{"compound": "monoclinic Cu2Na2O6Te", "space_group": "C2/m, #12", "method": "PBE0", "calculated electronic band gap [eV]": 4.6}
{"compound": "chalcopyrite silver aluminium telluride", "system": "+2.25% equibiaxial strain in (001)", "method": "DFT (LDA)", "calculated electronic band gap [eV]": 0.8, "expt.": "unstrained AgAlTe2 (chalcopyrite, I-42d): band gap 2.35 eV"}
{"compound": "tetragonal PbTe3Tl4", "space_group": "I4/mcm, #140", "method": "rSCAN", "calculated electronic band gap [eV]": 0.4, "expt.": "band gap 0.19 eV (tetragonal, single crystal, ellipsometry / UV-vis diffuse reflectance)"}
{"compound": "tetragonal GePt2Si", "space_group": "P4/mmm, #123", "method": "DFT-PBE", "calculated electronic band gap [eV]": 0.0}
{"compound": "ilmenite-type calcium tin oxide", "system": "uniaxially strained by +0.5% along [0001]", "method": "HSE06@PBE", "calculated electronic band gap [eV]": 4.7, "expt.": "unstrained CaSnO3 (R-3): band gap 4.4 eV (powder, optical absorption)"}
{"compound": "GaTe (gallium(II) telluride)", "system": "nanosheet", "method": "DFT-HSE06", "calculated electronic band gap [eV]": 2.1}
{"compound": "tetragonal AsTeTh", "space_group": "P4/nmm, #129", "method": "TPSS", "calculated electronic band gap [eV]": 0.0}
{"compound": "orthorhombic BiCu3P", "space_group": "Pmm2, #25", "method": "r2SCAN+D3(BJ)", "calculated electronic band gap [eV]": 0.0}